DFT results

Ga3NPAs in P3m1, +2.4% biaxial strain in the (11-20) plane / DFT-PBE / DOS near EF (about ±0.2 eV): 0.089 states/eV per atom / energy relative to the unstrained structure: 9.410 meV/atom / average in-plane stress (tensile positive): 3.246 GPa
YInN2 in P4/mmm / DFT-PBEsol (remark: doubtful) / DOS near EF (about ±0.2 eV): 0.036 states/eV per atom
AlB2-type tantalum diboride in P6/mmm / PW91 / DOS near EF (about ±0.2 eV): 0.339 states/eV per atom / Fermi-surface average of vF: 8.727 10⁵ m/s
HfTi3Si2Ge2 in Pm, 1.5 GPa / DFT (LDA) / DOS near EF (about ±0.2 eV): 0.276 states/eV per atom
RuNiSi2 in P4/mmm / DFT-r2SCAN / DOS near EF (about ±0.2 eV): 0.294 states/eV per atom
cobalt metal in Fm-3m / DFT-r2SCAN / DOS near EF (about ±0.2 eV): 0.654 states/eV per atom / Fermi-surface average of vF: 5.444 10⁵ m/s / near-EF spin polarization: -60.42 % / largest on-site spin moment: 1.958 μB; vs experiment: Co (cubic close-packed (fcc), nanocrystalline, Fm-3m): ordered moment 1.8 μB (film, 21.6 nm, for Co, 300 K, SQUID magnetometry)
TaAsCl in R3m, 0.5 GPa / PBE+D3(BJ) / DOS near EF (about ±0.2 eV): 0.459 states/eV per atom
TiCo2 in Fd-3m, constrained to the ZrCo2 lattice / DFT (LDA) / DOS near EF (about ±0.2 eV): 1.539 states/eV per atom / largest on-site spin moment: 0.000 μB